Task: estimate the PET-OMat-S (machine-learned potential) result for Ni2ReCa2 (#12).
Answer: shear modulus (VRH average) 40.15 GPa, VRH-averaged elastic modulus E 102.1 GPa, highest zone-center phonon frequency of the computed cell 244.2 1/cm, Hill-averaged Poisson ratio 0.271, longitudinal wave speed c_L in a polycrystal 4.395 km s⁻¹ and v_t (polycrystal) 2.463 km s⁻¹

Q: What does HSE06 give for Ca2As (I4/mmm)?
A: The mean atomic volume is 27.6 Å³/atom.

Task: estimate the HSE06 result for GaAuYHg (#216).
Answer: mean atomic volume 20.7 Å³/atom

Task: estimate the MS2 result for ZnOsCs2C6N6 (#225).
Answer: formation energy -0.13 eV/atom

Q: What does r2SCAN0 give for GaB2NP2 (#156)?
A: The calculated electronic band gap is 2.85 eV.

Q: What does PBEsol give for Au3Nb (#129)?
A: The mean atomic volume is 17.3 Å³/atom.

Q: What does PBEsol give for Al3Ni4Ta2Ge3 (#139)?
A: The average DOS within approximately ±0.4 eV of the Fermi level is 0.338 states/eV per atom.

Q: What does r2SCAN give for Ag5BrI4 (I4/mmm) (-2% biaxial strain in the (110) plane)?
A: The strain energy per atom is 4.613 meV per atom and the avg. in-plane stress (+ = tension) is -1.410 GPa.

Task: estimate the r2SCAN result for NbV3N4 (#25) (cell parameters taken from Ta3NbN4).
Answer: average DOS within approximately ±0.2 eV of the Fermi level 0.123 states/eV per atom

Q: What does PBEsol+SOC give for Ba2ErPO6 (Fm-3m)?
A: The calculated electronic band gap is 0.20 eV.

Task: estimate the rVV10 result for SrTlFCl2 (#11).
Answer: B_0 22 GPa

Task: estimate the optB86b-vdW result for TeSe2 (#5) (-0.8% uniaxial deformation along [010]) (remark: doubtful: it relaxed to a cell whose proportions differ from the given one's by over 8%).
Answer: mean atomic volume 27.3 Å³/atom

Q: What does PBEsol give for In2CdAg3Pd3Pt3 (#35)?
A: The formation energy is -0.27 eV/atom.

In experiments on ScNaTe2 (R-3m), the band gap is 1.2 eV (powder, optical absorption).
Task: estimate the HSE12s result for ScNaTe2 (#164).
Answer: calculated electronic band gap 1.53 eV

Q: What does PBEsol give for InYSn2 (P4/mmm)?
A: The formation energy is -0.53 eV/atom.

Task: estimate the DD-RSH-CAM result for BaIn2Se2Te2 (Cccm).
Answer: calculated electronic band gap 2.69 eV

Q: What does r2SCAN give for NaBaAgSnS4 (I-4)?
A: The minimum optical phonon frequency ω_min at the Γ point (imaginary modes negative) is 33.19 1/cm, the average ε_∞ is 5.074, the zero-frequency electronic refractive index (directional average) is 2.252 and the n_e − n_o is -0.095.

Q: What does PET-OMat-S (machine-learned potential) give for CoTlCl3 (#194) (biaxially strained by -1.6% in the (10-10) plane)?
A: The mean atomic volume is 24.6 Å³/atom.

Task: estimate the MACE-MPA-0 (machine-learned potential) result for PbMn3 (#194).
Answer: mean atomic volume 15.1 Å³/atom

Task: estimate the HSE06 result for ScAuS2 (#166) (cell parameters taken from AuAlS2).
Answer: calculated electronic band gap 1.47 eV

Task: estimate the vdW-DF3-opt1 result for AuSr2As (#166).
Answer: ΔE relative to Fm-3m 89.21 meV per atom

Task: estimate the PBEsol result for MoP (P-6m2).
Answer: product of resistivity and electron mean free path in the ab plane 12.53 10⁻¹⁶ Ω m² and product of resistivity and electron mean free path along the c direction 8.947 10⁻¹⁶ Ω m²

Task: estimate the r2SCAN result for IrTlTe2 (#164) (cell parameters taken from KIrTe2) (remark: without LO-TO splitting).
Answer: highest optical phonon frequency at Γ 172 1/cm

Task: estimate the WC result for K2AgAuH6 (I4/mmm) (remark: doubtful: it includes the strain energy of another functional's geometry).
Answer: KAuH3–KAgH3 mixing energy (I4/mmm endmembers as reference) -24.38 meV per atom

Task: estimate the r2SCAN+D3(BJ) result for SnHfS2Se2 (#164) (biaxially strained by -1.5% in the (0001) plane).
Answer: lattice strain perpendicular to the (0001) planes 0.878 %

Task: estimate the r2SCAN result for V2CuLiMg2O8 (#38).
Answer: static dielectric constant ε_0 10.0

Task: estimate the HSE06 result for Ni3CaB (#99).
Answer: mean atomic volume 12.5 Å³/atom

Task: estimate the LDA result for CrTiN2 (#123).
Answer: mean atomic volume 8.7 Å³/atom

In the lab, unstrained ZnGeN2 (Pna21) shows a band gap of 3.2 eV (powder, diffuse reflectance at room temperature).
Task: estimate the HSE06 result for chalcopyrite ZnGeN2 (biaxially strained by -0.5% in the (001) plane).
Answer: calculated direct band gap 3.051 eV

Task: estimate the PBEsol result for CdZnSi2P3As (#1) (remark: doubtful).
Answer: average ε_∞ 11.61 and zero-frequency electronic refractive index (directional average) 3.408

Q: What does SOGGA give for LaRa2SbO6 (#148) (cell parameters taken from Ra2LaBiO6) (remark: without LO-TO splitting)?
A: The highest optical phonon frequency at Γ is 665 1/cm.

As measured, unstrained SiO2 (hexagonal quartz-like) has a density of 2.65 g/cm³.
Q: What does r2SCAN give for SiO2 (P21/c) (-0.8% biaxial strain in the (001) plane)?
A: The unit cell dimension a is 8.476 Å, the unit cell dimension b is 4.961 Å, the c-axis lattice parameter is 9.990 Å, the density is 2.325 g cm⁻³, the average distance from each atom to its closest neighbor is 1.612 Å and the smallest first-neighbour distance of silicon is 1.611 Å.